Ag₂In [P6₃/mmc, #194], under 10 GPa | DFT (r2SCAN) | density of states within about 0.2 eV of the Fermi level 0.178 states/eV per atom
LuBiO₃ [I4/mcm, #140] | DFT (PBE) | density of states within about 0.2 eV of the Fermi level 0.157 states/eV per atom
SbB₄As₅ [R3m, #160] | DFT (r2SCAN) | density of states within about 0.2 eV of the Fermi level 0.101 states/eV per atom
Pd [Fm-3m, #225] | DFT (PBE) | density of states within about 0.2 eV of the Fermi level 2.238 states/eV per atom | mean Fermi velocity 2.803 10⁵ m/s | shear modulus (Hill average) 43.34 GPa | Young's modulus (Hill average) 119.9 GPa; vs expt.: shear modulus = 46.15 GPa (cubic, 298 K), Young's modulus = 117 GPa (fcc)
CSi₃ [P-4m2, #115] | GFN1-xTB (tight binding) | density of states within about 0.2 eV of the Fermi level 0.102 states/eV per atom
Cu [I4/mmm, #139] | DFT (PBEsol) | density of states within about 0.2 eV of the Fermi level 0.297 states/eV per atom | mean Fermi velocity 11.13 10⁵ m/s | energy relative to the bcc structure -0.35 meV/atom
CoPtAl [P3m1, #156] | PW91 | density of states within about 0.2 eV of the Fermi level 0.884 states/eV per atom | mean Fermi velocity 2.997 10⁵ m/s | spin polarisation near the Fermi level -33.85 % | largest spin moment on one atom 0.814 μB
Mg₂LiGe [F-43m, #216] | DFT (PBE) (remark: doubtful) | density of states within about 0.2 eV of the Fermi level 0.399 states/eV per atom | mean Fermi velocity 7.853 10⁵ m/s
L10 CoPt [P4/mmm, #123] | WC | density of states within about 0.2 eV of the Fermi level 1.093 states/eV per atom | mean Fermi velocity 3.987 10⁵ m/s | spin polarisation near the Fermi level -60.19 % | largest spin moment on one atom 1.844 μB; vs expt.: ordered moment = 1.7 μB (for Co, on a powder)
Nb₂WCN₂ [P3m1, #156], uniaxial [0001] strain of +0.8% | DFT (PBE) | density of states within about 0.2 eV of the Fermi level 0.175 states/eV per atom | energy relative to the unstrained cell 1.437 meV/atom | uniaxial stress, positive in tension 5.686 GPa
NiAgCuAl [F-43m, #216] | DFT (PBEsol) | density of states within about 0.2 eV of the Fermi level 0.400 states/eV per atom | mean Fermi velocity 8.494 10⁵ m/s
BaSrFeBiO₆ [F-43m, #216], under 6 GPa | DFT (PBEsol) (remark: not the ground state; doubtful) | density of states within about 0.2 eV of the Fermi level 0.203 states/eV per atom | spin polarisation near the Fermi level -82.35 %